wurtzite indium nitride by DFT (PBE) -> elastic modulus C<sub>44</sub> 47.12 GPa, ν<sub>VRH</sub> 0.309, Vickers hardness predicted by an empirical model 8.039 GPa, polycrystalline longitudinal sound velocity 5.379 km/s, transverse sound velocity v<sub>t</sub> of the polycrystalline aggregate 2.830 km/s, elastic Debye temperature θ<sub>D</sub> 373.2 K; vs lab value: nanoindentation hardness 8.8 GPa (295 K, nanoindentation on the basal faces), Debye temperature 660 K (calorimetric, fit over narrow temperature range, heat capacity Debye fit); InN (P63mc): C44 55 GPa (film, grazing-incidence inelastic x-ray scattering)
tetragonal ordered Cd<sub>0.5</sub>Zn<sub>0.5</sub>Se [P-4m2, no. 115] by MACE-MPA-0 (machine-learned potential) -> elastic modulus C<sub>44</sub> 25.60 GPa, ν<sub>VRH</sub> 0.332, polycrystalline longitudinal sound velocity 3.694 km/s, transverse sound velocity v<sub>t</sub> of the polycrystalline aggregate 1.851 km/s, elastic Debye temperature θ<sub>D</sub> 206.6 K
beta′-CdAg by r2SCAN meta-GGA -> elastic modulus C<sub>44</sub> 53.55 GPa, ν<sub>VRH</sub> 0.392
tetragonal Pb<sub>2</sub>SnTiO<sub>6</sub> [P4/mmm, no. 123] by MACE-MPA-0 (machine-learned potential) -> elastic modulus C<sub>44</sub> 80.18 GPa, ν<sub>VRH</sub> 0.285, polycrystalline longitudinal sound velocity 5.628 km/s, transverse sound velocity v<sub>t</sub> of the polycrystalline aggregate 3.085 km/s, elastic Debye temperature θ<sub>D</sub> 432.9 K
rhombohedral ScIn<sub>3</sub>O<sub>6</sub> [R3, no. 146] by MACE-MPA-0 (machine-learned potential) -> elastic modulus C<sub>44</sub> 63.53 GPa, ν<sub>VRH</sub> 0.318, polycrystalline longitudinal sound velocity 6.239 km/s, transverse sound velocity v<sub>t</sub> of the polycrystalline aggregate 3.224 km/s, elastic Debye temperature θ<sub>D</sub> 457.8 K
Au [Fm-3m] by r2SCAN meta-GGA -> elastic modulus C<sub>44</sub> 27.15 GPa, ν<sub>VRH</sub> 0.441, polycrystalline longitudinal sound velocity 3.126 km/s, transverse sound velocity v<sub>t</sub> of the polycrystalline aggregate 1.014 km/s, elastic Debye temperature θ<sub>D</sub> 132.2 K; vs lab value: C44 43.6 GPa (single crystal, 298 K), Poisson's ratio 0.424 (fcc (A1)), longitudinal speed of sound 3240 m/s (293 K, hard-drawn), transverse speed of sound 1200 m/s, or 1.2 km/s (293 K, hard-drawn), Debye temperature 165 K (fcc, 0 K, calorimetric)
tetragonal MnFeNi<sub>6</sub> [P4/mmm, no. 123] by SevenNet-0 (machine-learned potential) -> elastic modulus C<sub>44</sub> 76.17 GPa
cubic NaBr (sodium bromide) [Fm-3m, no. 225], on the lattice of AgBr by DFT-LDA -> elastic modulus C<sub>44</sub> 10.59 GPa, ν<sub>VRH</sub> 0.312, polycrystalline longitudinal sound velocity 4.169 km/s, transverse sound velocity v<sub>t</sub> of the polycrystalline aggregate 2.180 km/s, elastic Debye temperature θ<sub>D</sub> 259.9 K; vs lab value: unstrained NaBr (Fm-3m): Poisson's ratio 0.26, longitudinal speed of sound 3.28 km/s (at 298 K), transverse speed of sound 1.885 km/s (298 K); unstrained NaBr (NaCl structure, Fm-3m): Debye temperature 224 K (from elastic constants, near 0 K); unstrained NaBr (rock-salt, Fm-3m): C44 9.7 GPa (single crystal, 293 K)
tetragonal Sn<sub>3</sub>STe<sub>2</sub> [I4/mmm, no. 139] by MACE-MPA-0 (machine-learned potential) -> elastic modulus C<sub>44</sub> 10.64 GPa, ν<sub>VRH</sub> 0.293, polycrystalline longitudinal sound velocity 3.387 km/s, transverse sound velocity v<sub>t</sub> of the polycrystalline aggregate 1.833 km/s, elastic Debye temperature θ<sub>D</sub> 195.5 K
cubic Mn (manganese) [Fm-3m, no. 225] by DFT (PBEsol) -> elastic modulus C<sub>44</sub> 189.9 GPa
rock-salt zirconium nitride [Fm-3m, no. 225] by DFT-LDA -> elastic modulus C<sub>44</sub> 130.9 GPa, ν<sub>VRH</sub> 0.248, polycrystalline longitudinal sound velocity 8.226 km/s, transverse sound velocity v<sub>t</sub> of the polycrystalline aggregate 4.760 km/s, elastic Debye temperature θ<sub>D</sub> 697.3 K; vs lab value: C44 138 GPa (rock salt), Poisson's ratio 0.25, Debye temperature 515 K (calorimetric, heat capacity)
tetragonal NiRh<sub>4</sub>Al<sub>5</sub> [P4/m, no. 83] by PET-OMat-S (machine-learned potential) -> elastic modulus C<sub>44</sub> 107.6 GPa, ν<sub>VRH</sub> 0.392, polycrystalline longitudinal sound velocity 5.585 km/s, transverse sound velocity v<sub>t</sub> of the polycrystalline aggregate 2.356 km/s, elastic Debye temperature θ<sub>D</sub> 335.1 K
Lu2InGaO6 [P-6m2] by MACE-MPA-0 (machine-learned potential) -> elastic modulus C<sub>44</sub> 84.61 GPa, ν<sub>VRH</sub> 0.315, polycrystalline longitudinal sound velocity 5.561 km/s, transverse sound velocity v<sub>t</sub> of the polycrystalline aggregate 2.891 km/s, elastic Debye temperature θ<sub>D</sub> 408.9 K
trigonal Sr<sub>2</sub>CaO<sub>3</sub> [P-3m1, no. 164] by rigid-ion Morse (force field) -> elastic modulus C<sub>44</sub> 65.93 GPa, ν<sub>VRH</sub> 0.270, polycrystalline longitudinal sound velocity 5.742 km/s, transverse sound velocity v<sub>t</sub> of the polycrystalline aggregate 3.224 km/s, elastic Debye temperature θ<sub>D</sub> 425.9 K
FeRu [P4/nmm] by MACE-MPA-0 (machine-learned potential) -> elastic modulus C<sub>44</sub> 172.6 GPa, ν<sub>VRH</sub> 0.258, polycrystalline longitudinal sound velocity 6.099 km/s, transverse sound velocity v<sub>t</sub> of the polycrystalline aggregate 3.482 km/s, elastic Debye temperature θ<sub>D</sub> 493.0 K
trigonal ordered ZnS<sub>0.25</sub>Se<sub>0.5</sub>Te<sub>0.25</sub> [P3m1, no. 156] by MACE-MPA-0 (machine-learned potential) -> elastic modulus C<sub>44</sub> 18.93 GPa, ν<sub>VRH</sub> 0.314, polycrystalline longitudinal sound velocity 4.115 km/s, transverse sound velocity v<sub>t</sub> of the polycrystalline aggregate 2.142 km/s, elastic Debye temperature θ<sub>D</sub> 246.3 K
Cd3Zn2S4Se [R3m] by PET-OMat-S (machine-learned potential) -> elastic modulus C<sub>44</sub> 18.44 GPa, ν<sub>VRH</sub> 0.330, polycrystalline longitudinal sound velocity 4.245 km/s, transverse sound velocity v<sub>t</sub> of the polycrystalline aggregate 2.136 km/s, elastic Debye temperature θ<sub>D</sub> 245.9 K
Ag3Cu3Al2 [R-3m] by MACE-MPA-0 (machine-learned potential) -> elastic modulus C<sub>44</sub> 21.34 GPa
ZnHgS2 [P-4m2] by SevenNet-0 (machine-learned potential) -> elastic modulus C<sub>44</sub> 28.52 GPa, ν<sub>VRH</sub> 0.343, polycrystalline longitudinal sound velocity 3.746 km/s, transverse sound velocity v<sub>t</sub> of the polycrystalline aggregate 1.830 km/s, elastic Debye temperature θ<sub>D</sub> 213.7 K
hexagonal TiCu [P-6m2, no. 187] by DFT (PBE) -> elastic modulus C<sub>44</sub> 36.39 GPa
Nb2BO [R-3m] by MACE-MPA-0 (machine-learned potential) -> elastic modulus C<sub>44</sub> 89.10 GPa, ν<sub>VRH</sub> 0.344, polycrystalline longitudinal sound velocity 6.798 km/s, transverse sound velocity v<sub>t</sub> of the polycrystalline aggregate 3.311 km/s, elastic Debye temperature θ<sub>D</sub> 486.6 K
B2 ScAl [Pm-3m] by RPBE -> elastic modulus C<sub>44</sub> 84.84 GPa, ν<sub>VRH</sub> 0.270
rhombohedral ordered ZnSn<sub>0.5</sub>Ge<sub>0.5</sub>O<sub>3</sub> [R3, no. 146] by SevenNet-l3i5+D3(BJ) (machine-learned potential) -> elastic modulus C<sub>44</sub> 77.11 GPa
K2MnCoF6 [P4/mmm] by PET-OMat-S (machine-learned potential) (remark: not the ground state) -> elastic modulus C<sub>44</sub> 26.58 GPa
Co3NiFe8 [Pm-3m] by DFT (PBEsol) -> elastic modulus C<sub>44</sub> 17.78 GPa, largest local magnetic moment (spin contribution) 2.678 Bohr magnetons
hexagonal TaV<sub>5</sub>N<sub>6</sub> [P-6m2, no. 187] by PET-OMat-S (machine-learned potential) -> elastic modulus C<sub>44</sub> 209.3 GPa
trigonal Ti<sub>6</sub>C<sub>5</sub>N [P-3m1, no. 164] by SevenNet-0 (machine-learned potential) -> elastic modulus C<sub>44</sub> 174.0 GPa, ν<sub>VRH</sub> 0.266, polycrystalline longitudinal sound velocity 9.832 km/s, transverse sound velocity v<sub>t</sub> of the polycrystalline aggregate 5.553 km/s, elastic Debye temperature θ<sub>D</sub> 850.8 K
tetragonal Mn<sub>6</sub>InZnN<sub>2</sub> [P4/mmm, no. 123] by SevenNet-0 (machine-learned potential) -> elastic modulus C<sub>44</sub> 40.88 GPa
MoGeHf [I4mm] by MACE-MPA-0 (machine-learned potential) -> elastic modulus C<sub>44</sub> 71.30 GPa, ν<sub>VRH</sub> 0.326, polycrystalline longitudinal sound velocity 4.933 km/s, transverse sound velocity v<sub>t</sub> of the polycrystalline aggregate 2.507 km/s, elastic Debye temperature θ<sub>D</sub> 322.4 K
anti-Ruddlesden-Popper Sr<sub>4</sub>Sb<sub>2</sub>O by SevenNet-l3i5 (machine-learned potential) -> elastic modulus C<sub>44</sub> 15.89 GPa, ν<sub>VRH</sub> 0.289, polycrystalline longitudinal sound velocity 3.656 km/s, transverse sound velocity v<sub>t</sub> of the polycrystalline aggregate 1.990 km/s, elastic Debye temperature θ<sub>D</sub> 210.1 K
rhombohedral ordered Ga<sub>0.5</sub>Al<sub>1.5</sub>O<sub>3</sub> [R-3, no. 148] by MACE-MPA-0+D3(BJ) (machine-learned potential) -> elastic modulus C<sub>44</sub> 72.57 GPa
tetragonal ordered GaAs<sub>0.8</sub>Sb<sub>0.2</sub> [I-4m2, no. 119] by PET-OMAD-S (machine-learned potential) -> elastic modulus C<sub>44</sub> 46.03 GPa